Computed values

Task: estimate the HSEsol result for the (110) face of CaLa₅ [No. 123] (thickness t = 5.1 Å).
Answer: work function φ 2.72 eV

Q: What does DFT-HSE06 give for a neutral vacancy on the As sublattice (VAs) (next to 4 Al) in ordered Ga₀.₂₅Al₀.₇₅P₀.₂₅As₀.₇₅ [No. 25] (32 atoms per supercell)?
A: The calculated max. energy gap near EF is 1.147 eV, the calculated energy gap between occupied and unoccupied states is 0.000 eV, the M_tot per cell is 1 Bohr magnetons and the largest local spin magnetic moment μ_spin is 0.082 Bohr magnetons.

Task: estimate the DFT-r2SCAN result for the (110) face of manganese mononitride (MnN) [No. 87] (thickness t = 15.8 Å).
Answer: work function φ 5.38 eV

Q: What does MACE-MPA-0 (machine-learned potential) give for Ac4CuAg3O4SeS3 [Cm]?
A: The B0 is 66 GPa.

Q: What does HSE06+D3(BJ) give for a sheet of S₃TaTeW [No. 8] (1-layer) (remark: doubtful: it includes the strain energy of another functional's geometry)?
A: The heat of formation is -0.72 eV atom⁻¹.

Q: What does DFT-HSE06 give for AuCa₂Ge₄Pt₃ [No. 115]?
A: The N(E) within ~0.4 eV of EF is 0.331 states/eV per atom.

Task: estimate the B3PW91 result for ordered In₀.₂₅Ga₀.₇₅Te₀.₂₅S₀.₇₅ [No. 156].
Answer: calculated max. energy gap near EF 1.515 eV and calculated energy gap between occupied and unoccupied states 1.515 eV

Task: estimate the WC result for hcp nickel [No. 194].
Answer: N(E) within ~0.2 eV of EF 1.991 states/eV per atom, average band velocity magnitude at EF 1.973 10⁵ m/s, spin polarization around the Fermi energy -82.82 % and largest local spin magnetic moment μ_spin 0.636 Bohr magnetons
In experiments on Ni (Fm-3m), the ordered moment is 0.62 μB (for Ni, neutron scattering).

Q: What does mTASK give for Re substituting for Ta (Re_Ta) in trirutile O₆Ta₂V (site fraction 1/8) (remark: not the ground state)?
A: The M_tot per cell is 12 Bohr magnetons and the largest local spin magnetic moment μ_spin is 2.608 Bohr magnetons.

Q: What does DFT-r2SCAN give for La2Co2BC3 [P1]?
A: The heat of formation is -0.34 eV atom⁻¹.

Q: What does SG4 give for La2Nb25C27 [R-3m] (far pair)?
A: The N(E) within ~0.4 eV of EF is 0.367 states/eV per atom.

Q: What does HSE06+D3 give for In2Te5 [C2/m]?
A: The calculated bandgap energy is 1.21 eV.